Computed values

* TaNa3Se4 [I-42m]: PBEsol harmonic average of the effective mass of holes over crystal directions 1.711 m_0, arithmetic mean of the Voigt and Reuss shear moduli 3.74 GPa, VRH-averaged elastic modulus E 10.56 GPa, single-crystal elastic constant C11 26.84 GPa, single-crystal elastic constant C12 17.49 GPa
* tetragonal NbYO4, +1.6% biaxial strain in the (001) plane: HSE06 theoretical lowest direct band-gap energy E_dir 5.542 eV [observed: unstrained NbYO4 (monoclinic fergusonite, C2/c): band gap 4.55 eV (powder, UV-vis diffuse reflectance)]
* Ti3GeN2 [P6_3/mmc]: optB88-vdW mean density of states in a window of roughly ±0.4 eV centred on E_F 0.469 states/eV per atom
* InTlK2Cl8 [I-4], at 3 GPa: r2SCAN atomic volume 26.6 Å³/atom
* TiZr2TaN4 [Pmm2]: rev-vdW-DF2 mean density of states in a window of roughly ±0.2 eV centred on E_F 0.403 states/eV per atom
* V2SrO6 [C2/m], at 6 GPa: r2SCAN (remark: without LO-TO splitting) highest Γ-point phonon frequency 931 cm-1
* half-Heusler SnPdHf [F-43m], +2.4% biaxial strain in the (111) plane, other dimensions held: r2SCAN average distance from each atom to its closest neighbor 2.747 Å, smallest first-neighbour distance of tin 2.756 Å, longest Sn–X distance (X = first-shell neighbor) 2.788 Å
* Au5Ti [Cmmm], at 5 GPa: PBEsol mean density of states in a window of roughly ±0.2 eV centred on E_F 0.738 states/eV per atom, spin polarization around the Fermi energy 26.27 %, largest local magnetic moment (spin contribution) 0.430 Bohr magnetons
* GdTeF [P4/nmm]: r2SCAN lowest optical-branch frequency at the BZ center (negative for an imaginary mode) 68.97 cm-1
* ZnCd2HgS3Se [Pm]: PBEsol m_e* 0.06 m_0
* GeSi2 [P-3m1], +1% biaxial strain in the (0001) plane: GFN1-xTB (tight binding) strain energy per atom 2.310 meV per atom, mean in-plane stress (negative in compression) 1.593 GPa
* In5Al2As5Bi2 [R3m]: r2SCAN lowest optical-branch frequency at the BZ center (negative for an imaginary mode) 18.67 cm-1
* Zr2TiS2Se4 [C2/m], +0.75% biaxial strain in the (010) plane: HSE06+D3(BJ) theoretical bandgap energy 0.86 eV
* Nb2ZrTe6 [P-31m], on the lattice of ZrTi2Te6: rVV10 average distance from each atom to its closest neighbor 2.871 Å, average distance from the Nb site to its 6 nearest neighbors 2.866 Å
* AlLuB2O6 [R-3]: HSEsol theoretical lowest direct band-gap energy E_dir 7.755 eV
* M-TaYO4 [C2/c]: SCAN (remark: doubtful: it includes the strain energy of another functional's geometry) ΔE_f -3.62 eV atom⁻¹ [observed: formation enthalpy -2067 kJ/mol (powder, 298 K, oxide melt solution calorimetry)]
* Ta2O5 [Cmmm], at 1.5 GPa: PBEsol arithmetic mean of the Voigt and Reuss shear moduli 70.39 GPa, VRH-averaged elastic modulus E 192.2 GPa, ν (Hill average) 0.365, polycrystalline P-wave velocity 6.585 km/s, transverse elastic wave velocity in the polycrystal 3.037 km/s [observed: Ta2O5 (amorphous): Young's modulus 140 GPa (film); Ta2O5 (phase not stated): shear modulus 58 GPa (effective C44 of textured sputtered film, surface acoustic waves), Poisson's ratio 0.29 (film), longitudinal speed of sound 4.8 km/s (textured polycrystalline sputtered film), transverse speed of sound 2.6 km/s (textured polycrystalline sputtered film)]
* MoRuIrO6 [P3m1], +1% biaxial strain in the (0001) plane, other dimensions held: revTPSS mean density of states in a window of roughly ±0.2 eV centred on E_F 0.257 states/eV per atom, spin polarization around the Fermi energy 0.10 %, largest local magnetic moment (spin contribution) 1.657 Bohr magnetons
* TiNi [P2_1/m], -1% uniaxial strain along [100]: PBEsol atomic volume 13.2 Å³/atom [observed: unstrained TiNi (P21/m): volume 13.68 Å³/atom (diffraction)]
* GaNiMn [I4mm]: PBEsol+DMFT largest paramagnetic-state d-shell local moment at long times 2.815 Bohr magnetons, maximum instantaneous local moment of a d shell 3.164 Bohr magnetons
* GaAgAu2 [I4/mmm]: r2SCAN mean density of states in a window of roughly ±0.2 eV centred on E_F 0.328 states/eV per atom, Fermi-surface average of v_F 10.89 10⁵ m/s
* AlReGe [P4/nmm], on the lattice of ReAlSi: HSE06 theoretical lowest direct band-gap energy E_dir 1.500 eV
* Ca2InNi2 [Immm]: LDA (remark: without LO-TO splitting) highest Γ-point phonon frequency 217 cm-1
* Zn3Ni2Zr [P6/mmm]: N12 (remark: without LO-TO splitting) highest Γ-point phonon frequency 336 cm-1